Computed values

According to HSE06@PBE, Tl2ClI [Amm2] (-2.4% biaxial strain in the (001) plane) has a calculated minimum direct band gap of 2.199 eV.
According to PET-OMat-S (machine-learned potential), Hf<sub>3</sub>Nb<sub>2</sub>WN<sub>6</sub> [Cmmm] (remark: without LO-TO splitting) has a highest optical phonon frequency at Γ of 570 cm-1.
At the PET-OMat-S (machine-learned potential) level, AgIn<sub>2</sub> [I4/mmm] (I4/mmm before relaxation) shows an atomic volume of 23.6 Å3/atom. When AgIn2 (I4/mcm) is measured, the volume is 22.17 Å³/atom (diffraction).
According to PET-MAD-S 1.6 (machine-learned potential), silicon dioxide (SiO<sub>2</sub>) [P1] (biaxially strained by +1% in the (001) plane) has an E(ε) − E(0) of 1.076 meV atom⁻¹ and an average in-plane stress (tensile positive) of 1.027 GPa.
According to HSE06, ordered InP<sub>0.8</sub>As<sub>0.2</sub> [R3m] has a calculated energy gap of 1.05 eV.
At the PBE level, Te [C2/m] (remark: doubtful) shows a DOS near E<sub>F</sub> (about ±0.2 eV) of 0.519 states/eV per atom.
At the PBEsol level, La<sub>2</sub>FeAlO<sub>6</sub> [R-3] (biaxially strained by -1.6% in the (0001) plane) (remark: doubtful: the run may have ended in a false, metastable or unconverged electronic or spin state) shows a DOS near E<sub>F</sub> (about ±0.2 eV) of 0.474 states/eV per atom, an electron spin polarization in an energy window around E<sub>F</sub> of -100 %, a highest spin magnetic moment among all atomic sites of 0.874 Bohr magnetons and an E(ε) − E(0) of 6.563 meV atom⁻¹.
At the LDA level, HfNbSi2C4 [P3m1] (-0.75% uniaxial strain along [0001]) shows a DOS near E<sub>F</sub> (about ±0.4 eV) of 0.265 states/eV per atom.